DFT results

| Formula | Symmetry | System | Functional | Theoretical Eg [eV] | measured |
|---|---|---|---|---|---|
| rhombohedral LiNbO3 | R3c, rhombohedral | - | HSE06@PBE | 5.45 | band gap 4.0 eV (approximate value) |
| ordered InTe0.75S0.25 | - | two-dimensional (2D) nanosheet | HSE06 | 2.04 | - |
| orthorhombic ordered GeS0.5Se0.5 | Pmc21, orthorhombic | two-dimensional (2D) nanosheet, 1-layer-thick film | HSE06@PBE | 1.83 | bulk GeS0.5Se0.5 (alloy, Pnma): band gap 1.28 eV (optical absorption) |
| rhombohedral TiTaSi2 | R-3m, rhombohedral | - | PBE | 0.00 | - |
| monoclinic CdZnAl4O8 | C2/m, monoclinic | - | PBE | 2.42 | - |
| rhombohedral Sc2O3 | R-3c, rhombohedral | - | PBE | 4.14 | Sc2O3 (Ia-3): band gap 5.7 eV |
| tetragonal Sr4Bi2O(100) surface | I4/mmm, tetragonal | film thickness 12.6 Å | PBE | 0.00 | - |
| rhombohedral ZnCl2 | R-3m, rhombohedral | two-dimensional (2D) nanosheet, 2-layer slab | r2SCAN+rVV10 | 5.08 | - |
| In2AlAsSb2 | P3m1 | (11-20) surface, 9.0 Å film | HSE03 | 1.28 | - |
| tetragonal NaC | I41/acd, tetragonal | - | HSE06@PBE | 4.59 | - |
| trigonal Pt4Tl2P3I3 | P3m1, trigonal | - | PBE | 0.00 | - |
| 1T-HfS2 | - | two-dimensional (2D) nanosheet, 5-layer slab | HSE06@PBE | 1.91 | bulk HfS2 (P-3m1): band gap 2.0 eV (indirect) |